Computed values

- CdSn5O6 (Pmm2), sheet, 2 layers: PBE+D3(BJ) (remark: doubtful) ionization potential (IP) 3.73 eV
- orthorhombic CdBe4SSe4 (Imm2, #44), neutral Be vacancy defect (next to 4 Se), periodic cell with 30 atoms: GGA-PBE (remark: doubtful: the moment doesn't fit the electron count, so bands are partly filled on this k-mesh) net μ_spin per cell 0.552 μB, largest on-site spin moment 0.167 μB
- cubic Li2AgPb (F-43m, #216), (1 1 0) surface plane, 9.4 Å thin film: GGA-PBEsol density of states N(E) averaged over approximately EF ± 0.2 eV 0.386 states/eV per atom
- Na3WMo2O6 (C2/m), (100) surface, 15.2 Å film: r2SCAN+D3(BJ)-ATM (remark: doubtful: it includes the strain energy of another functional's geometry) E_surf 1.53 J/m^2
- B4C2TeSe, sheet: GGA-PBEsol (remark: doubtful) WF 3.08 eV
- Ge3Si2C3 (P3m1): GFN1-xTB (tight binding) density of states N(E) averaged over approximately EF ± 0.4 eV 0.130 states/eV per atom
- W2MoSi6 (C2/m), (110) surface, 8.5 Å film: GGA-PBE E_surf 2.33 J/m^2
- trigonal TiTaW2 (P-3m1, #164): RPBE (remark: doubtful: it includes the strain energy of another functional's geometry) formation energy -0.01 eV atom⁻¹
- α-GeSe, sheet, 4 layers thick: HSE06@PBE ionization potential (IP) 4.82 eV; vs lab value: GeSe (orthorhombic (GeS-type, Pnma)): ionisation energy = 5.47 eV (photoemission)
- cubic Cr3Fe (Fm-3m, #225): GGA-PBE (remark: not the ground state) net spin moment 0.48 μB/atom
- rhombohedral InBP2 (R3m, #160), neutral P-on-B antisite, 28-atom simulation cell, with respect to the elemental phases: GGA-PBEsol defect formation energy 0.24 eV
- tetragonal ZrCuSn2 (P4/nmm, #129), (1 0 0) surface plane, 6.2 Å thin film: PET-OMat-S (machine-learned potential) E_surf 1.16 J/m^2
- tetragonal Na3VO4 (I-42m, #121), (001) biaxial strain, ε∥ = +2.4%: GGA-PBEsol lattice constant a 5.119 Å, length of lattice vector c 9.166 Å
- OsRuAl4 (C2/m), (100) surface, 12.5 Å film: GGA-PBEsol E_surf 1.96 J/m^2
- monoclinic HfZr2TiO8 (Pm, #6), neutral Zr vacancy defect (site 2 of 2), 24-atom simulation cell, with respect to the elemental phases: GGA-PBEsol defect formation energy 16.72 eV
- orthorhombic Sn3SiO8 (Cmmm, #65), N dopant on an O site (next to 1 Si and 2 Sn), 1 of 16 replaced: GGA-PBE energy of substitution 4.26 eV
- trigonal Ni2SbPS6 (P31m, #157): rev-vdW-DF2 average volume per atom 19.0 A^3/atom
- monoclinic Sc5InN6 (C2/m, #12): PET-OMat-S (machine-learned potential) formation energy -1.58 eV atom⁻¹
- AlBN2 (R3m), (11-20) surface, 5.7 Å film: HSE06@PBE ionization potential (IP) 6.22 eV
- NbWMo2S8 (Pmm2), As substituting for S (next to 1 Mo and 2 Nb), 1 in 16: r2SCAN+rVV10 (remark: doubtful: it includes the strain energy of another functional's geometry) energy of substitution 2.37 eV
- orthorhombic Nb2AsP (Imm2, #44), Si dopant on a P site, 11.1% Si doping: GGA-PBEsol lattice constant a 3.369 Å, lattice constant b 3.403 Å, length of lattice vector c 11.44 Å, average distance from the dopant site to its 6 nearest neighbors 2.575 Å, volumetric strain based on volume per atom 0.343 %
- BiTaS4 (Cm), sheet, 2 layers: PBE+D3(BJ) (remark: doubtful: the cells may differ in a second way, such as a distortion that only some of them made, so their differences needn't come from the stated change) cleavage energy Ecl 0.44 J/m^2
- BaCa2As2 (Cmc21), (100) surface, 9.3 Å film: WC (remark: doubtful: it includes the strain energy of another functional's geometry) E_surf 0.76 J/m^2
- alpha-Co (P6_3/mmc, #194): EAM (force field) average volume per atom 11.1 A^3/atom; vs lab value: volume = 11.08 Å³/atom (diffraction)